Calculated properties

RbKAu2S2 (Amm2), As substituting for S (6-fold site), 1 in 8 by HSE06 → substitutional energy 1.64 eV
Sc₅As₄S (I4/m, No. 87), Sb incorporated on the As sublattice, sublattice concentration 1/16 by r²SCAN → substitutional energy 1.40 eV
CoGa₂Al₆(001) slab (Immm, No. 71), slab thickness = 12.4 Å by HSE06 (remark: doubtful: the k-mesh, or the interpolation on it, may be too coarse) → vacuum work function 4.50 eV
Cd₃HgSe₃S (Amm2, No. 38) by WC (remark: doubtful: the gap is so narrow that the bands may be inverted) → electron effective mass 0.03 m0
MgScPtCu (F4̄3m, No. 216) by GGA-PBEsol → N(E) within ~0.4 eV of EF 0.564 states/eV per atom
Ca₄Mg₂Co₃Rh (C2, No. 5) by MACE-MPA-0 (machine-learned potential) → K0 40 GPa
Zr₄InC₂Se (P6̄m2, No. 187), neutral In on the Se site, 32-site supercell, all Δμ = 0 relative to the elemental phases by r²SCAN → formation energy E_f 4.06 eV
Hf₃In₄ (P4/mbm, No. 127) by PET-MAD-S 1.6 (machine-learned potential) → formation energy from the elements -0.13 eV per atom
MgLaSc₂Pd₄ (R3̄m, No. 166) by PET-OMAD-S (machine-learned potential) → cell volume per atom 19.1 Å³/atom
AgInGeS₄ (I4̄, No. 82), Pb incorporated on the In sublattice, sublattice concentration 1/5 by GGA-PBEsol → total spin moment per cell 0.926 μB, maximum site-projected spin moment 0.117 μB
Sc₅IrIn₄(110) slab (P4/mmm, No. 123), slab thickness = 8.9 Å by r²SCAN (remark: doubtful: a missing or small moment may come from starting with too little spin, or none) → net magnetic moment μ 0.01 μB per atom
KTlCdSnTe₄(010) slab (I222, No. 23), slab thickness = 12.6 Å by HSE06 → surface formation energy 0.13 J/m^2
AgGaSSe (I212121), Sb substituting for Se, 10% Sb by r²SCAN → unit-cell parameter a 5.764 Å, b 6.007 Å, unit-cell parameter c 10.77 Å, average nearest-neighbor distance at the 4-coordinate dopant site 2.671 Å, volume change per atom 0.946 %
Ir₅RhPt₂Al₈ (Fmmm, No. 69) by LDA → N(E) within ~0.4 eV of EF 0.260 states/eV per atom
K₂MoO₃S (C2/m, No. 12), neutral interstitial Mo, 28 atoms/cell by WC → total spin moment per cell 2 μB, maximum site-projected spin moment 1.566 μB
ordered KI₀.₅Br₁.₅ (C2/m, No. 12) by r²SCAN → formation energy from the elements -1.47 eV per atom
RbKCdO₂(110) slab (I4mm, No. 107), slab thickness = 8.5 Å by SOGGA (remark: doubtful: it includes the strain energy of another functional's geometry) → surface formation energy 0.18 J/m^2
Sr₃BiO₆ (R3̄, No. 148), Fe incorporated on the Bi sublattice, sublattice concentration 1/4 by HSE06 (remark: doubtful: it includes the strain energy of another functional's geometry) → substitutional energy -2.11 eV
ordered Mg₀.₇₅Zn₀.₂₅O(100) slab (Imm2, No. 44), slab thickness = 5.2 Å by r2SCAN+D3(BJ) → calculated minimum direct energy gap 2.821 eV
Zr₅CoPb₃ (P6₃/mcm, No. 193), Cu incorporated on the Co sublattice, sublattice concentration 1/4 by PET-OMat-S (machine-learned potential) → substitutional energy 0.00 eV
Mn₃FeSn₂F₁₂ (C2, No. 5) by MACE-MPA-0 (machine-learned potential) → cell volume per atom 16.0 Å³/atom
Rh₂NiGe (Fm3̄m, No. 225) by HISS (remark: doubtful: the cells may be in different spin or electronic states, so their differences needn't come from the stated change) → net magnetic moment μ 0.39 μB per atom; vs measured: saturation moment per atom 0.1425 μB (4.2 K, magnetization)
HfZrTi₆Ge₄ (Amm2, No. 38) by r²SCAN → K0 134 GPa
HfV₂H₄ (I4₁/a, No. 88) by PBEsol+DMFT → maximum PM-phase persistent d-shell moment 0.251 μB, largest unscreened (instantaneous) d-shell local moment 1.880 μB